Computed values

compound	space group	system	functional	remark	result	measured
Na5InF8	R-3m	started as C2/m	HSE06	-	formation energy -2.8 eV per atom	-
orthorhombic tungsten vanadium tin sulfide W₂VSnS₈	Imm2, No. 44	-2.25% isotropic strain within the (010) plane	HSE06+D3(BJ)	-	ΔE vs. the undeformed cell 13.46 meV/atom; mean in-plane stress σ∥ (positive = tensile) -5.451 GPa	-
Sb2O5	C2/c	-	TM	-	cell volume per atom 12 A^3/atom	volume = 11.37 Å³/atom (diffraction)
trigonal Sn₂MoSe₂Te₄	P3m1, No. 156	-	vdW-DF-C09	-	electronic DOS in a window of about ±0.2 eV centered on the Fermi energy 0.438 states/eV per atom	-
trigonal SnW₃S₃Se₅	P3m1, No. 156	-	rev-vdW-DF2	-	cell volume per atom 21 A^3/atom	-
monoclinic As₂SeOBr₂	Pm, No. 6	-	rVV10	doubtful: two programs disagree under rVV10	hole eff. mass (directional harmonic avg.) 1.275 m_0	-
tetragonal strontium indium carbide Sr₄In₂C	I4₁/amd, No. 141	-	MACE-MPA-0 (machine-learned potential)	-	Hill-averaged shear modulus GH 20.18 GPa; Young's modulus E in the Hill approximation 48.75 GPa; elastic stiffness coefficient c11 59.81 GPa; elastic stiffness coefficient c12 10.84 GPa; elastic stiffness coefficient c13 15.05 GPa; elastic stiffness coefficient c33 49.22 GPa	-
tetragonal cesium lithium chloride CsLi₂Cl₃	P4̄m2, No. 115	constrained to the CsLi₂Br₃ lattice	SevenNet-0 (machine-learned potential)	-	bulk modulus K 5 GPa	-
cubic manganese germanide MnGe	Pm3̄m, No. 221	-	HSE06	-	electronic DOS in a window of about ±0.2 eV centered on the Fermi energy 0.386 states/eV per atom; spin polarization P close to the Fermi level -38.94 %; largest local magnetic moment (spin contribution) 4.187 μB	MnGe (B20 cubic, P213): ordered moment = 1.83 μB (for Mn, 10 K, neutron powder diffraction)
cubic Au-Cu-Sn compound Au₂CuSn	Fm3̄m, No. 225	4 GPa	rSCAN	-	electronic DOS in a window of about ±0.2 eV centered on the Fermi energy 0.253 states/eV per atom; mean carrier speed at the Fermi energy 10.07 10⁵ m/s	-
cubic perovskite CdTiO₃	Pm3̄m, No. 221	-	r2SCAN	-	total energy with respect to the Pna21 structure 168.5 meV/atom	-
monoclinic beryllium lead tin telluride BePb₂SnTe₄	P2/m, No. 10	-	MACE-MPA-0 (machine-learned potential)	without LO-TO splitting	highest phonon wavenumber at q = 0 (without LO–TO splitting) 351 1/cm	-
orthorhombic Na₂H₁₁PO₈	Pmn2₁, No. 31	uniaxial [100] strain of +3%, laterally clamped	rVV10	without LO-TO splitting	highest phonon wavenumber at q = 0 (without LO–TO splitting) 3439 1/cm	-
monoclinic tin molybdenum selenide SnMoSe₄	P2/m, No. 10	-	rev-vdW-DF2	-	lattice parameter along the a axis 5.726 angstrom; unit-cell parameter b 3.561 angstrom; lattice parameter c 6.918 angstrom; ρ_calc 6.254 g/cm³; average distance from each atom to its closest neighbor 2.580 angstrom; conventional unit cell angle β 92.97 °	-
BaPd4O8	R-3m	-	SevenNet-l3i5 (machine-learned potential)	-	Hill-averaged shear modulus GH 31.41 GPa; Young's modulus E in the Hill approximation 81.86 GPa; elastic stiffness coefficient c11 175.2 GPa; elastic stiffness coefficient c12 70.87 GPa; elastic stiffness coefficient c13 29.93 GPa; elastic stiffness coefficient c33 78.63 GPa	-
trigonal In₄Al₂NAs₅	P3m1, No. 156	-2% isotropic strain within the (0001) plane	PET-OMat-S (machine-learned potential)	-	cell volume per atom 24 A^3/atom	-
trigonal Lu₃Cu₃SeS₅	P31m, No. 157	strained +4.5% in shear between [11̄00] and [112̄0]	r2SCAN	doubtful	me* 0.68 m_0	-
cubic cadmium rhodium telluride CdRhTe	F4̄3m, No. 216	-	SevenNet-l3i5 (machine-learned potential)	-	longitudinal sound speed in the polycrystalline material 3.521 km s⁻¹; shear sound speed (polycrystalline) 1.348 km s⁻¹; ΘD (elastic) 162.4 K	-
MnFePd2Ni4	Pmm2	-	PET-OMat-S (machine-learned potential)	-	min. optical phonon freq. at Γ (imag. as negative) 120.3 1/cm	-
A15 V₃Ge	-	+3% uniaxial strain parallel to [110]	PBEsol	-	electronic DOS in a window of about ±0.2 eV centered on the Fermi energy 1.430 states/eV per atom; ΔE vs. the undeformed cell 4.930 meV/atom; applied uniaxial stress (σ > 0 for tension) 5.303 GPa	-
Rh5GaAs	P4/mmm	-	rVV10	-	formation energy -0.2 eV per atom	-
RbVCl6	C2/m	-	PBEsol	-	cell volume per atom 28 A^3/atom	-
In3GaTeSe2S	Cm	Cm order with 50% unlike pairs	rev-vdW-DF2	-	hole eff. mass (directional harmonic avg.) 0.126 m_0; configurational energy (Pm ordering taken as zero) 4.953 meV/atom	-
monoclinic Mg₂Zn₂SiGeO₈	Cm, No. 8	-	HSE06@PBE	-	computed electronic band gap 3.9 eV	-
trigonal silver gallium sulfide AgGaS₂	P3m1, No. 156	-	B3LYP	-	computed electronic band gap 1.9 eV	AgGaS2 (I-42d): band gap = 2.62 eV (298 K)
orthorhombic Li-Cu-Ag-Zn compound LiCuAg₃Zn₄	Imm2, No. 44	+1.5% isotropic strain within the (010) plane	optB88-vdW	-	electronic DOS in a window of about ±0.2 eV centered on the Fermi energy 0.271 states/eV per atom	-
Cr2Co3	I4/mmm	at 10 GPa	PBEsol	-	lattice parameter along the a axis 2.415 angstrom; lattice parameter c 17.13 angstrom; ρ_calc 9.336 g/cm³; average distance from each atom to its closest neighbor 2.413 angstrom; shortest Cr nearest-neighbour distance 2.415 angstrom; maximum distance from Cr to its first-shell neighbors 2.425 angstrom	-
tetragonal yttrium iron boride YFeB	P4/nmm, No. 129	+1% isotropic strain within the (001) plane	MS1	doubtful: it relaxed to a cell whose proportions differ from the given one's by over 8%	electronic DOS in a window of about ±0.2 eV centered on the Fermi energy 0.500 states/eV per atom; spin polarization P close to the Fermi level -8.10 %; largest local magnetic moment (spin contribution) 1.635 μB; ΔE vs. the undeformed cell 2.450 meV/atom; mean in-plane stress σ∥ (positive = tensile) 2.560 GPa	-
tetragonal indium gallium antimonide In₃GaSb₄	I4̄2m, No. 121	-	HSE06	-	computed electronic band gap 0.3 eV	-
triclinic C₄H₂₀B₄I₂N₂O₆	P1̄, No. 2	3 GPa	r²SCAN+D3(BJ)	doubtful	hole eff. mass (directional harmonic avg.) 5.298 m_0	-
monoclinic rubidium silver hafnium telluride Rb₂Ag₂HfTe₄	C2/m, No. 12	+2% isotropic strain within the (001) plane	r2SCAN	-	cell volume per atom 33 A^3/atom	-
tetragonal HfMnIr₂Co₂Ga₂	P4̄m2, No. 115	-	HISS	-	total magnetic moment per atom 0.7 μB per atom	-